DFT results

monoclinic CdPTe3 [C2/m] (-1.5% biaxial strain in the (001) plane) was studied in PBE+D3(BJ), where its mean atomic volume equals 29 Å³ per atom.
Within MACE-MPA-0 (machine-learned potential), monoclinic NiAg11Sn3Sb [Pm] (-3% biaxial strain in the (100) plane) is found to have a mean atomic volume of 19 Å³ per atom.
Within MACE-MPA-0 (machine-learned potential), rhombohedral Al3GaSe6 [R3] is found to have a mean atomic volume of 21 Å³ per atom.
FeCo2Ni [Cmmm] was studied in GGA-PBE, where its mean atomic volume equals 11 Å³ per atom.
Within LDA, SnO [F-43m] is found to have a mean atomic volume of 19 Å³ per atom. In experiments on SnO (P4/nmm), the volume is 18.13 Å³/atom (296 K, diffraction).
Within PET-MAD-S 1.6 (machine-learned potential), rhombohedral ScNaF4 [R-3m] is found to have a mean atomic volume of 12 Å³ per atom. When ScNaF4 (P31) is measured, the volume is 12.50 Å³/atom (293 K, diffraction).
Within LDA, In3GaSe3S [P3m1] (at 4 GPa) is found to have a mean atomic volume of 24 Å³ per atom.
rhombohedral Ga2PSb [R3m] was studied in GGA-PBEsol, where its mean atomic volume equals 24 Å³ per atom.
zinc-blende CdS [F-43m] (at 2 GPa) was studied in GGA-PBEsol, where its mean atomic volume equals 24 Å³ per atom. When CdS (F-43m) at ambient pressure is measured, the volume is 24.81 Å³/atom (diffraction).
Within EAM (force field), TiCo [Pm-3m] (at 8 GPa) is found to have a mean atomic volume of 13 Å³ per atom.
Within GGA-PBE, trigonal Ti3Ta3Al2C4 [P3m1] (+0.5% biaxial strain in the (10-10) plane) is found to have a mean atomic volume of 13 Å³ per atom.
Within PET-OMat-S (machine-learned potential), orthorhombic Al2SeS [Pmn21] (+0.8% uniaxial strain along [100]) is found to have a mean atomic volume of 25 Å³ per atom.
Within LDA, SrLa [P-6m2] is found to have a mean atomic volume of 39 Å³ per atom.
Within GGA-PBE, tetragonal ErFe9Si4 [I4/mcm] is found to have a mean atomic volume of 12 Å³ per atom.
Within GGA-PBE, rhombohedral Zn2HfPbO6 [R3] is found to have a mean atomic volume of 12 Å³ per atom.
Within PBE+D3(BJ), TaMo3Se8 [P-6m2] (-1.6% biaxial strain in the (0001) plane) is found to have a mean atomic volume of 20 Å³ per atom.
Within GGA-PBEsol, CrTiNbN3 [P3m1] is found to have a mean atomic volume of 9 Å³ per atom.
Within PET-MAD-S 1.6 (machine-learned potential), HfZrSi2O8 [I-4m2] (at 20 GPa) is found to have a mean atomic volume of 10 Å³ per atom.
Within GGA-PBEsol, PbHf3O4H6 [Fm-3m] (at 12 GPa) is found to have a mean atomic volume of 10 Å³ per atom.
MoN [P63/mmc] was studied in PET-OMAD-S (machine-learned potential), where its mean atomic volume equals 10 Å³ per atom. In the lab, MoN (P63mc) shows a volume of 10.01 Å³/atom (diffraction).
LaTaO4 [P2/c] (-0.5% uniaxial strain along [001]) was studied in r2SCAN+rVV10, where its mean atomic volume equals 14 Å³ per atom. Measurements on unstrained LaTaO4 (Cmc21) find a volume of 13.72 Å³/atom (diffraction).
hexagonal Al4AsPTe3 [P-6m2] was studied in MACE-MPA-0 (machine-learned potential), where its mean atomic volume equals 27 Å³ per atom.
Within LDA, monoclinic BiSbTe3 [P21/m] (-1% biaxial strain in the (001) plane) is found to have a mean atomic volume of 32 Å³ per atom.
Within GGA-PBE, tetragonal CdIn2SiO6 [P4/mmm] is found to have a mean atomic volume of 12 Å³ per atom.
rhombohedral TiNi [R-3m] (at 9 GPa) was studied in GGA-PBEsol, where its mean atomic volume equals 13 Å³ per atom. When TiNi (P21/m) at ambient pressure is measured, the volume is 13.70 Å³/atom (diffraction).
tetragonal Co2ZrSi2 [I4/mmm] (-1.5% uniaxial strain along [110]) was studied in SevenNet-0 (machine-learned potential), where its mean atomic volume equals 14 Å³ per atom.
Within LAK, delafossite PdCoO2 (+2% biaxial strain in the (0001) plane) is found to have a mean atomic volume of 11 Å³ per atom.
Within rSCAN, orthorhombic GeAs2STe3 [Imm2] is found to have a mean atomic volume of 27 Å³ per atom.
Within PET-OMat-S (machine-learned potential), InScZnO4 [R3m] (+1.6% biaxial strain in the (11-20) plane) is found to have a mean atomic volume of 13 Å³ per atom.
PdNi3Ge4 [Pm] was studied in GGA-PBEsol, where its mean atomic volume equals 14 Å³ per atom.
orthorhombic Fe2PtPdNi4 [Pmmm] (+2% biaxial strain in the (001) plane) was studied in PET-OMat-S (machine-learned potential), where its mean atomic volume equals 13 Å³ per atom.
tetragonal B2PN [P-4m2] was studied in MACE-MPA-0 (machine-learned potential) (remark: doubtful: it relaxed to a cell whose proportions differ from the given one's by over 8%), where its mean atomic volume equals 9 Å³ per atom.